Crystal & Space group & Case & Method & Remark & Result & experiment \\
\hline
CsAlO2 & Fd-3m & point defect Zn_Al, 1 in 8 & PBEsol+D3 & doubtful: a missing or small moment may come from starting with too little spin, or none & total magnetic moment per cell 0.000 Bohr magnetons; highest spin magnetic moment among all atomic sites 0.000 Bohr magnetons & - \\
TaNbCN(11-20) surface & R-3m & 6.3 Å film & r2SCAN meta-GGA & - & electronic DOS in a window of about ±0.2 eV centered on the Fermi energy 0.506 states/eV per atom & - \\
CSi9 & I-4m2 & point defect V_Si^{0} (site 5 of 5), 50-atom cell & DFT (PBE) & - & electronic DOS in a window of about ±0.4 eV centered on the Fermi energy 0.061 states/eV per atom & - \\
alpha-SnO & P4/nmm & In substituting for Sn, 1 in 16 & optB88-vdW & - & electronic DOS in a window of about ±0.4 eV centered on the Fermi energy 0.092 states/eV per atom & - \\
orthorhombic Cu2GeSe3(010) surface & - & 5.9 Å film & DFT-LDA & doubtful: it includes the strain energy of another functional's geometry & E_surf 0.45 J m⁻² & - \\
beta-Si3N4 & P6_3/m & point defect V_Si^{0}, 42-atom cell & r2SCAN meta-GGA & - & mean outward NN displacement Δr around the defect 0.123 Å; greatest distance moved by any host atom 0.209 Å & - \\
InGa4Sb5 & Cm & Al substituting for Ga (site 2 of 4), 1 in 12 & DFT (PBEsol) & - & substitutional energy 0.03 eV & - \\
In3Ga3As4PSb & Pm & - & PET-OMat-S (machine-learned potential) & - & cell volume per atom 27.2 Å³/atom & - \\
NaFeO2 & C2/m & - & DFT (PBEsol) & - & lattice constant a 5.321 Å; b lattice parameter 2.982 Å; unit-cell edge length c 5.594 Å & - \\
GeSb2Se4 & - & neutral Se vacancy (site 4 of 4) in a sheet, 28-atom cell & rev-vdW-DF2 & - & computed gap between the highest occupied and lowest unoccupied levels 0.191 eV & - \\
Nb2MoN3 & Cmcm & neutral C interstitial, 36-atom cell, from the pure elements & DFT-LDA & - & formation energy E_f 4.60 eV & - \\
InGaAsSb & Pmm2 & under -2.4% of biaxial strain in the (100) plane ({100} on the underlying tetragonal axes) & optB86b-vdW & - & computed gap between the highest occupied and lowest unoccupied levels 0.000 eV & - \\
PdNi5 & - & film with its surfaces parallel to the (100) planes, about 8 Å thick ({110} on the underlying cubic axes) & PBE+rVV10L & - & electronic DOS in a window of about ±0.2 eV centered on the Fermi energy 1.646 states/eV per atom; spin polarisation near the Fermi level -82.11 %; highest spin magnetic moment among all atomic sites 0.791 Bohr magnetons & - \\
IrTe2 & C2/m & (110) surface, 9.3 Å film & r2SCAN meta-GGA & - & computed bandgap energy 0.00 eV & bulk IrTe2 (C2/m): band gap = 0 eV (a metal, no gap) \\
TiSnO4(010) surface & Cmmm & 13.4 Å film & DFT (PBE) & - & CBM depth below vacuum 5.47 eV & - \\
Hf2ZrS3Se3 & Cm & freestanding sheet, 1 layer & PBE+D3(BJ) & - & formation energy from the elements -1.42 eV/atom & - \\
Li3ZnSn(11-20) surface & R3m & 6.8 Å film & DFT (PBE) & - & computed bandgap energy 0.00 eV & - \\
Nb2WMoS8 & P-6m2 & - & DFT (PBE) & doubtful & electronic DOS in a window of about ±0.4 eV centered on the Fermi energy 0.358 states/eV per atom & - \\
Ge5Si(100) surface & Imm2 & 4.0 Å film, hydrogen-capped & DFT (PBEsol) & - & VBM depth below vacuum 4.91 eV & - \\
Zr4AlPb & P-6m2 & (11-20) surface, 7.5 Å film & DFT (PBE) & - & electron work function 3.78 eV & - \\
Ru2Sb2TeS & P2_1 & - & PET-OMat-S (machine-learned potential) & without LO-TO splitting & highest phonon wavenumber at q = 0 (without LO–TO splitting) 348 1/cm & - \\
PbSb2O6-type CaSb2O6(11-20) surface & P-31m & 8.0 Å film & HSE06 hybrid DFT & - & computed min. direct gap 3.430 eV & - \\
β-LiAl(110) surface & - & 6.7 Å film & DFT (PBEsol) & - & electron work function 4.09 eV & - \\
Ga2AlNAs2 & I-4m2 & point defect Pb_Ga, 1 in 10 & DFT (PBEsol) & - & lattice constant a 3.775 Å; unit-cell edge length c 15.92 Å; average distance from the dopant site to its 2 nearest neighbors 2.508 Å; relative variation of the volume per atom 2.764 % & - \\